Calculated properties

Calculations on C4Ta3Ti [Pm-3m, cubic] with PBE+rVV10L yield a density of states N(E) averaged over approximately EF ± 0.2 eV of 0.303 states/eV per atom.

With PET-MAD-S 1.6 (machine-learned potential), we obtain for 4H-silicon carbide [P63mc, hexagonal] (pressure: 10 GPa) a cell volume per atom of 9.9 Å³/atom. Measurements on SiC (24-layer polytype, R3m) at ambient pressure find a volume of 10.37 Å³/atom (diffraction).

Calculations on Sc4Ir7Co [C2/m] with PET-OMat-S (machine-learned potential) yield an enthalpy of formation of -0.71 eV atom⁻¹.

With PBEsol, we obtain for Pt3Al4 [C2/m] an enthalpy of formation of -0.86 eV atom⁻¹.

With r2SCAN, we obtain for calcium disilicide [I41/amd, tetragonal] a ρ_calc of 2.602 g/cm³, a mean nearest-neighbor separation of 2.555 Å, a cell length a of 4.262 Å, a lattice constant c of 13.52 Å and a minimum Ca–neighbor distance d_min of 3.089 Å. Measurements on it find a density of 2.58 g/cm³ (α-ThSi2 type, high-pressure high-temperature synthesised form, X-ray diffraction) and a = 4.283, c = 13.52 Å.

Calculations on AgInO [Cmme, orthorhombic] with SevenNet-l3i5 (machine-learned potential) (remark: doubtful: it relaxed to a cell whose proportions differ from the given one's by over 8%; without LO-TO splitting) yield a highest Γ-point phonon frequency of 431 cm⁻¹.

Calculations on Si2GeSn [Pm] (+1.5% biaxial strain in the (010) plane) with r2SCAN yield a cell volume per atom of 24.7 Å³/atom.

Calculations on Co6MgSn6 [P6/mmm, hexagonal] with r2SCAN yield a density of states N(E) averaged over approximately EF ± 0.4 eV of 0.807 states/eV per atom.